Gd2NiRh (Pmc21, no. 26) was studied in DFT (r2SCAN), where its volume per atom equals 21 A^3/atom.

Ca2HfO4 (Pbam, no. 55) was studied in DFT (r2SCAN), where its volume per atom equals 13 A^3/atom.

Cs4Ca3F10 (I4/mmm, no. 139) was studied in DFT (r2SCAN), where its volume per atom equals 20 A^3/atom.

Within DFT (r2SCAN), Sn8Ge56Cl (P-42m, no. 111) (no spin) is found to have a volume per atom of 24 A^3/atom.

Within DFT (r2SCAN), Sm2Si2O7 (P21/c, no. 14) is found to have a volume per atom of 12 A^3/atom. When Sm2Si2O7 (P41) is measured, the volume is 12.43 Å³/atom (diffraction).

V48ON30 (R-3) (no spin) was studied in DFT (r2SCAN), where its volume per atom equals 10 A^3/atom.

Within r²SCAN+rVV10, η-Hf3N2 is found to have a volume per atom of 14 A^3/atom.

Sr5Bi3 (P63/mcm) was studied in DFT (r2SCAN), where its volume per atom equals 39 A^3/atom.

Ba2YBiO6 (R-3, no. 148) was studied in DFT (r2SCAN), where its volume per atom equals 16 A^3/atom. In the lab, Ba2YBiO6 (Fm-3m) shows a volume of 15.73 Å³/atom (diffraction).

Within DFT (r2SCAN), CuAl3P2Se2 (P-4m2, no. 115) is found to have a volume per atom of 21 A^3/atom.

Fe2Co2Al (R-3m) was studied in DFT (r2SCAN), where its volume per atom equals 11 A^3/atom.

Within DFT (r2SCAN), Yb3B5O12 (Pmna) is found to have a volume per atom of 9 A^3/atom.

Hf2GeC MAX phase was studied in DFT (r2SCAN), where its volume per atom equals 16 A^3/atom.

Sr4As2O (I4/mmm) was studied in r²SCAN+rVV10, where its volume per atom equals 27 A^3/atom.

Within DFT (r2SCAN), BaRu2Ga2B (P4/mmm) is found to have a volume per atom of 18 A^3/atom.

CuAl8W7O32 (C2, no. 5) was studied in r²SCAN+U, where its volume per atom equals 10 A^3/atom.

Sn2P2Se6 (Pc, no. 7) was studied in r²SCAN+rVV10, where its volume per atom equals 26 A^3/atom. In experiments on Sn2P2Se6 (P21/c), the volume is 25.25 Å³/atom (diffraction).

Within DFT (r2SCAN), Sc5Zr5Ga6 (Amm2, no. 38) is found to have a volume per atom of 21 A^3/atom.

Within DFT (r2SCAN), Sc3NiSi2 (Pnma, no. 62) is found to have a volume per atom of 18 A^3/atom.

Within DFT (r2SCAN), Pt8Ga7Sn9 (F-43m, no. 216) (no spin) is found to have a volume per atom of 20 A^3/atom.

BiPtS (P213, no. 198) was studied in DFT (r2SCAN), where its volume per atom equals 21 A^3/atom.

K6ZnSe4 (P63mc) was studied in r²SCAN+rVV10, where its volume per atom equals 32 A^3/atom.

Within hybrid DFT (HSE06), YNbO4 (P2/c, no. 13) is found to have a volume per atom of 12 A^3/atom. Experiment gives YNbO4 (C2/c) a volume of 12.36 Å³/atom (diffraction).

Within DFT (r2SCAN), beta-Li3PO4 is found to have a volume per atom of 10 A^3/atom. In the lab, it shows a volume of 9.72 Å³/atom (diffraction).

Ge4SiSe6 (P1) (no spin) was studied in r²SCAN+rVV10, where its volume per atom equals 27 A^3/atom.

Within r²SCAN+U, MgNiMn3O8 (P63mc, no. 186) is found to have a volume per atom of 10 A^3/atom.

Within r²SCAN+rVV10, In2(CN2)3 (R-3c, no. 167) is found to have a volume per atom of 14 A^3/atom.

Cu8Si (Cmcm, no. 63) was studied in r²SCAN+rVV10, where its volume per atom equals 11 A^3/atom.

SrMn7O12 (Im-3) was studied in DFT (r2SCAN), where its volume per atom equals 10 A^3/atom.

CaCuSb (P63/mmc, no. 194) was studied in DFT (r2SCAN), where its volume per atom equals 23 A^3/atom. When it is measured, the volume is 23.29 Å³/atom (diffraction).

rhombohedral Bi2Se3 (R-3m, no. 166) was studied in r²SCAN+rVV10, where its volume per atom equals 29 A^3/atom. In the lab, it shows a volume of 28.38 Å³/atom (diffraction).

Ru3Ge7 (Im-3m, no. 229) was studied in DFT (r2SCAN), where its volume per atom equals 16 A^3/atom.